Simulation summary

1. cubic ordered AlAs0.25P0.75 (space group P-43m, No. 215): WC calculated bandgap energy 1.19 eV
2. Al8 S1 Se3 Te4, ultrathin sheet: PET-OMAD-S+D3(BJ) (machine-learned potential) (remark: doubtful: the cell and its end members may not have kept one structure) E_mix (reference: Al2TeSe and Al2TeS sheets of the same type) -1.011 meV per atom
3. GeBiSbTe4 (space group R3m), sheet, 2 layers: rev-vdW-DF2 (remark: doubtful) electron affinity 4.43 eV
4. O1-nickel(IV) oxide, ultrathin sheet, 2 layers: DFT (LDA) E_vac − E_VBM 8.39 eV
5. monoclinic C1 Hf2 N1 (space group C2/m, No. 12): DFT-r2SCAN (remark: doubtful: it includes the strain energy of another functional's geometry) heat of formation -1.45 eV atom⁻¹
6. r-BN (space group R3m), sheet, 2 layers: HSE06@PBE (remark: doubtful) electron affinity 0.83 eV; vs experiment: BN (cubic, F-43m): electron affinity -0.3 eV
7. orthorhombic AgCuS (copper silver sulfide) (space group Cmcm, No. 63), (010)-oriented surface, 6.7 Å film: DFT-PBEsol calculated bandgap energy 0.46 eV; vs experiment: bulk AgCuS (room-temperature orthorhombic (beta), Cmc21): band gap 0.9 eV (optical diffuse reflectance)
8. CsBaI3 (space group Pnma), (010) surface, 7.9 Å film: DFT-r2SCAN ⟨dNN⟩ 3.465 Å, height difference between the highest and lowest nuclei in the film 6.563 Å, separation of the closest pair of atoms 3.295 Å